DFT results

Task: estimate the DFT-LDA result for the (11-20) surface plane of rhombohedral GeSnSSe in R3m, #160 (8.0 Å film).
Answer: calculated band gap 0.77 eV

Q: What does DFT (PBEsol) give for Ca3GeN in Pm-3m?
A: The calculated band gap is 0.00 eV.

When Ga0.8Al0.2As (alloy, F-43m) is measured, the band gap is 1.76 eV (film, low temperature, -400 mV bias, photocurrent onset).
Q: What does DFT (PBE) give for monoclinic ordered Ga0.8Al0.2As in Cm, #8?
A: The calculated band gap is 0.45 eV.

Q: What does r²SCAN+D4 give for the (100) surface plane of orthorhombic Al2BN3 in Cmc2_1, #36 (4.5 Å film)?
A: The calculated band gap is 2.23 eV.

Q: What does PBE0@PBE give for the (010) surface of InGa2AlP4 in Cm (4.0 Å film)?
A: The calculated band gap is 3.41 eV.

Q: What does HSE06 hybrid DFT give for a sheet of monoclinic BiSb3Se2Te4 in Cm, #8 (2 layers)?
A: The calculated band gap is 0.65 eV.

Task: estimate the HSEsol result for triclinic ordered Mg0.25Zn0.75Cl2 in P1, #1.
Answer: calculated band gap 5.73 eV

Q: What does MS2 give for a sheet of rhombohedral ordered AlSe0.5S0.5 in R3m, #160 (2 layers)?
A: The calculated band gap is 2.05 eV.

Q: What does r²SCANh give for scheelite-type BaWO4?
A: The calculated band gap is 6.02 eV.

Task: estimate the PBE0 result for monoclinic magnesium cadmium mercury iodide (Mg2CdHgI8) in Pm, #6.
Answer: calculated band gap 3.56 eV

Q: What does r2SCAN meta-GGA give for triclinic Cd4Zn2Te5S in P1, #1?
A: The calculated band gap is 1.18 eV.

Q: What does DFT-LDA give for a sheet of rhombohedral MoPBr in R3m, #160 (2 layers)?
A: The calculated band gap is 0.00 eV.

In the lab, CsCdBr3 (P63/mmc) shows an optical gap of 4.1 eV (experimental value quoted from earlier work).
Task: estimate the DFT (PBEsol) result for cubic perovskite CsCdBr3 in Pm-3m, #221.
Answer: calculated band gap 0.68 eV

Task: estimate the PBE+D3(BJ) result for trigonal ordered Hg0.5Mg0.5S in P3m1, #156.
Answer: calculated band gap 0.79 eV

Task: estimate the HSE06 hybrid DFT result for monoclinic lithium lead oxide (Li2PbO3) in C2/c, #15.
Answer: calculated band gap 2.10 eV

In experiments on bulk Ag (Fm-3m), the band gap is 0 eV (a metal, no gap).
Q: What does rev-vdW-DF2 give for the (001) surface plane of Ag (14.2 Å film)?
A: The calculated band gap is 0.00 eV.